First-principles data

AlGa2In2As5 [#160]; PBEsol (remark: doubtful: the gap is so narrow that the bands may be crossed or inverted); calculated minimum direct band gap: 0.064 eV
InAgPBr [#24], under 4 GPa; LDA; calculated minimum direct band gap: 0.713 eV
Fe2BiScO6 [#146]; PBE (remark: doubtful); calculated minimum direct band gap: 1.075 eV
Bi2Te3 (dibismuth tritelluride) [#166]; PBE; calculated minimum direct band gap: 0.249 eV [experiment: smallest direct gap 0.18 eV]
Ga4TeSeS2 [#156]; HSE06; calculated minimum direct band gap: 0.842 eV
Al2PSb [#160]; HSE03; calculated minimum direct band gap: 0.954 eV
Sr3AsBi [#221], under 1.5 GPa; r2SCAN; calculated minimum direct band gap: 0.301 eV
ScGa2BN4 [#6], in the Ga2AlBN4 lattice; r2SCAN; calculated minimum direct band gap: 3.446 eV
Sb2Se3 (antimony(III) selenide), two-dimensional crystal; HSE06; calculated minimum direct band gap: 1.208 eV
SiP (silicon monophosphide), two-dimensional crystal, under an in-plane biaxial strain of -2%; LAK; calculated minimum direct band gap: 2.610 eV
alpha-tin(II) selenide [#62], under biaxial strain of -1.6% in the (100) plane; LDA; calculated minimum direct band gap: 0.483 eV [experiment: unstrained SnSe (orthorhombic layered, Pnma): smallest direct gap 1.06 eV (single crystal, 300 K, spectroscopic ellipsometry)]
Ge2SiN4 [I-42d]; HSE06; calculated minimum direct band gap: 3.979 eV